DFT results

Formula & Space group & Case & lab value & Functional & Volume [Å³/atom] \\
\hline
RaGe(BO$_{3}$)$_{2}$ & R$\bar{3}$ & - & - & r2SCAN & 12 \\
GdF$_{3}$ (gadolinium fluoride) & Pmmn & - & - & r2SCAN & 12 \\
Li$_{4}$Ru & I4/mmm & - & - & r2SCAN & 14 \\
Cs$_{3}$PdH$_{3}$ & P4/mmm & - & - & r2SCAN+rVV10 & 28 \\
Li$_{4}$Al$_{2}$Si & R$\bar{3}$m & - & - & r2SCAN & 15 \\
Y(NH$_{2}$)$_{3}$ (yttrium amide) & P6$_{3}$ & - & - & r2SCAN+D3 & 11 \\
Ta$_{2}$CoSi$_{2}$ & P4/mbm & - & - & PBE & 14 \\
G-La2Si2O7 & P21/c & - & La2Si2O7 (P-1): volume 13.17 Å³/atom (diffraction) & r2SCAN & 14 \\
Ta$_{2}$NbS$_{6}$ & P$\bar{3}$1m & - & - & optB86b-vdW & 19 \\
alpha-alumina & - & - & volume 8.49 Å³/atom (diffraction) & HSE06 & 8 \\
BaTa$_{2}$S$_{4}$ & Pbcm & no spin & - & r2SCAN+rVV10 & 22 \\
CsY$_{4}$Se$_{5}$ & P$\bar{6}$m2 & - & - & r2SCAN+rVV10 & 27 \\
AcTh2 & I4/mmm & - & - & PBEsol & 33 \\
Ba$_{2}$AuBi$_{2}$ & Imm2 & - & - & PBE & 38 \\
AlOs(CN)5 & Imm2 & - & - & r2SCAN+rVV10 & 19 \\
L12 Mg$_{3}$Sn & - & - & - & r2SCAN & 22 \\
PtAu & P4/mmm & - & - & r2SCAN & 16 \\
SiB$_{3}$N$_{3}$H$_{4}$ & C2 & - & - & r2SCAN+rVV10 & 11 \\
Rb$_{4}$WRe$_{2}$O$_{12}$ & P$\bar{3}$ & - & - & r2SCAN & 20 \\
CsFe$_{2}$P$_{2}$ & I4/mmm & - & - & r2SCAN+rVV10 & 22 \\
OsSbTe & P21/c & - & - & r2SCAN+rVV10 & 22 \\
TiNb2Cd & P4mm & - & - & r2SCAN+rVV10 & 18 \\
Sr$_{2}$ScHO$_{3}$ & I4mm & - & - & r2SCAN & 15 \\
TaI$_{2}$BrF$_{6}$ & P1 & - & - & r2SCAN+D4 & 23 \\
chalcopyrite cadmium germanium arsenide & I$\bar{4}$2d & - & - & r2SCAN & 25 \\
YTe & P63/mmc & - & YTe (Fm-3m): volume 28.30 Å³/atom (diffraction) & r2SCAN+rVV10 & 29 \\
RbKMoO4 & C2/m & - & - & r2SCAN & 19 \\
LaAgMo2O8 & I-4 & - & - & B3LYP & 15 \\
Li$_{3}$SbSe$_{3}$ & P2$_{1}$3 & - & - & r2SCAN+rVV10 & 21 \\
ZnP$_{5}$S$_{3}$ & P$\bar{1}$ & - & - & r2SCAN+rVV10 & 22 \\
Lu2CCl2 & P3m1 & - & - & r2SCAN+rVV10 & 20 \\
CdCl2-type cadmium bromide & R$\bar{3}$m & - & - & r2SCAN+D4 & 29 \\